First-principles data

## MoSSe (P6̄m2), -1% uniaxial strain along [0001]
PBE+D3(BJ) results
remark: without LO-TO splitting
highest optical phonon frequency at Γ: 456 cm^-1
lab value: MoSSe (Janus 2H-type monolayer, P3m1): highest zone-centre phonon 444 cm⁻¹ (monolayer, 10 K, Raman)

## Pb₂AlTaO₆ (P4/mmm), -0.5% biaxial strain in the (001) plane
PBEsol results
mh* (harmonic average over directions): 0.502 m_e

## Sr₂Zr₂P₃Cl₃ (Amm2)
PBE results
unit-cell parameter a: 6.164 Å
lattice parameter b: 6.223 Å
c-axis lattice parameter: 13.09 Å
volumetric mass density: 3.683 g/cm^3
mean nearest-neighbour (NN) spacing: 2.672 Å
distance from phosphorus to the closest atom in its first coordination shell: 2.293 Å

## InAs, +2% biaxial strain in the (110) plane
SevenNet-l3i5 (machine-learned potential) results
elastic strain energy: 6.390 meV atom⁻¹
mean in-plane stress σ∥ (positive = tensile): 1.720 GPa

## CdHgTe₂ (R3m)
PBE results
bulk modulus K: 35 GPa

## Ag₃CuAu₈ (C222)
r2SCAN results
volumetric mass density: 13.82 g/cm^3
mean nearest-neighbour (NN) spacing: 2.694 Å
unit-cell parameter a: 5.463 Å
c-axis lattice parameter: 8.867 Å
average distance from the Au site to its first coordination shell: 3.151 Å

## SrTiO3 (P4mm)
PBEsol results
CBM effective mass: 0.55 m_e
lab value: SrTiO3 (Pm-3m): electron mass 1.3 m_e (density-of-states, degenerate n-type, Schottky barrier tunnelling)

## NiSi (Pmmn), +1.2% uniaxial strain along [010]
PET-OMat-S (machine-learned potential) results
mean atomic volume: 11.6 Å³ per atom
lab value: unstrained NiSi (Pnma): volume 12.10 Å³/atom (diffraction)